Crystal  Space group  System  experimental value  Functional  Result
monoclinic CuMnO₂  -  -  volume = 11.38 Å³/atom (diffraction)  PBE  atomic volume 11.8 Å³ per atom
Cu₂LaO₄  C2/c, monoclinic  -  -  a study of an altermagnet's splitting in HSE06 (with r2SCAN's k-mesh correction)  mean altermagnetic spin-splitting energy calculated with the HSE06 hybrid functional 0.037 eV
alpha-B₂O₃  P3₁21, trigonal  -  volume = 9.05 Å³/atom (diffraction)  r2SCAN0  atomic volume 9.0 Å³ per atom
NaTl₃  I4/mmm, tetragonal  -  -  r²SCAN  ρ 9.37 g/cm^3; energy above the convex hull of competing phases 5 meV/atom; atomization energy per atom 1.93 eV/atom; Fermi-level density of states 0.50 per eV per atom
EuO₄Y₂  Cmcm, orthorhombic  -  -  r²SCAN  formation energy per atom -3.59 eV/atom
Ba₂O₄Zr  I4/mmm, tetragonal  -  -  diffusion Monte Carlo on cohesion (with LDA's fixed nodes, against r2SCAN+rVV10)  cohesive energy correction ΔE_coh from diffusion quantum Monte Carlo -0.24 eV/atom
As₂PaZr  R3̄m, rhombohedral  -  -  r²SCAN  maximum local magnetic moment 0.73 μB; net magnetization 0.00 T; modulus of the electron spin polarization P(EF) 0.0 %; energy change from FM to the most stable non-FM ordering -15.4 meV per magnetic atom
CdLa₂O₆Zr  P2₁/c, monoclinic  -  -  HSE06  calculated electronic band gap 5.54 eV
Ba₂MnO₆Rh  C2/m, monoclinic  -  -  r2SCAN+U  magnetic moment per atom 0.00 Bohr magnetons per atom
Mn9Fe4Si3  P-43m  -  -  r²SCAN  magnetic moment per atom 0.69 Bohr magnetons per atom
AsK₃Pd  Cmcm, orthorhombic  -  -  PBE  formation energy per atom -0.25 eV/atom
LaNO₂Tc  Pnma, orthorhombic  -  -  r²SCAN  maximum local magnetic moment 1.32 μB; net magnetization 0.00 T; energy change from FM to the most stable non-FM ordering -158 meV per magnetic atom
EuB6  Pm-3m  -  bulk modulus = 157 GPa (single crystal, 298 K, X-ray compression)  r²SCAN  bulk modulus K 158 GPa
orthorhombic B₂Os  Pmmn, orthorhombic  -  Young's modulus = 410 GPa  r²SCAN  shear modulus 180 GPa; modulus of elasticity 455 GPa
Sc₂Si  Fm3̄m, cubic  -  -  PBE  ρ 2.97 g/cm^3; energy above the convex hull of competing phases 172 meV/atom; atomization energy per atom 4.78 eV/atom; Fermi-level density of states 0.90 per eV per atom
C14 Laves phase Fe₂Ta  -  -  formation enthalpy = -13.8 kcal/mol (298 K)  r²SCAN  formation energy per atom -0.08 eV/atom
Mn₅N₂  I4/mmm, tetragonal  -  -  r²SCAN  maximum local magnetic moment 3.38 μB; net magnetization 0.48 T; modulus of the electron spin polarization P(EF) 10 %; energy change from FM to the most stable non-FM ordering -221.1 meV per magnetic atom
IIn  Cmcm, orthorhombic  -  density = 5.31 g/cm³ (orthorhombic, 298 K), cohesive energy = 2.35 eV per atom  r2SCAN+rVV10  ρ 5.58 g/cm^3; energy above the convex hull of competing phases -50 meV/atom; atomization energy per atom 2.57 eV/atom
Si₄YZr₃  Pmma, orthorhombic  compare: mixture  -  PBE  DFT-PBE atomic volume 18.61 Å³ per atom; formation energy (DFT-PBE) -0.894 eV/atom
ordered AgTe₀.₅SeS₀.₅  Cc, monoclinic  -  -  HSEsol  formation energy per atom -0.10 eV/atom
BLu₃O₆  P6̄2m, hexagonal  -  -  PBE0  atomic volume 12.4 Å³ per atom
LaO₆RbTc₂  Fm3̄m, cubic  -  -  r²SCAN  atomic volume 12.6 Å³ per atom
Ag₃Cs₂InSe₄  P4₂/nnm, tetragonal  -  -  r2SCAN+rVV10  atomic volume 28.2 Å³ per atom
F₆FeNb  P1̄, triclinic  -  -  r2SCAN+U  ρ 3.83 g/cm^3; energy above the convex hull of competing phases 2 meV/atom
CsF₃V  P6₃/mmc, hexagonal  -  -  r2SCAN+U  ρ 4.36 g/cm^3; energy above the convex hull of competing phases 22 meV/atom
OV  Pm3̄m, cubic  -  -  r²SCAN  maximum local magnetic moment 0.63 μB; net magnetization 0.05 T; modulus of the electron spin polarization P(EF) 15 %; energy change from FM to the most stable non-FM ordering -8 meV per magnetic atom
Ba2PbBiO6  R-3  -  -  r²SCAN  atomic volume 16.2 Å³ per atom
Be₄CrTi  P3̄m1, trigonal  -  -  r²SCAN  maximum local magnetic moment 2.75 μB; net magnetization 0.00 T; modulus of the electron spin polarization P(EF) 0.0 %; energy change from FM to the most stable non-FM ordering -174 meV per magnetic atom
rutile-type F₂Mn  -  double counting: following, kelvin: 600  F2Mn (rutile, P42/mnm): band gap = 9.0 eV  PBEsol+DMFT at 600 K, paramagnetic  Eg (DMFT, paramagnetic) 5.9 eV; DMFT long-time local moment along one axis in the paramagnetic state, maximum over sites 4.9 μB; largest instantaneous local magnetic moment along one axis from DMFT 4.93 μB
MnOs₃  Pmma, orthorhombic  -  -  r²SCAN  magnetic moment per atom 0.00 Bohr magnetons per atom
F₃Rb  R3̄m, rhombohedral  -  -  PBE0  calculated electronic band gap 5.43 eV
Ag₃F₈  P2₁/c, monoclinic  -  -  r²SCAN  first-step weight loss due to F₂ release 2.2 %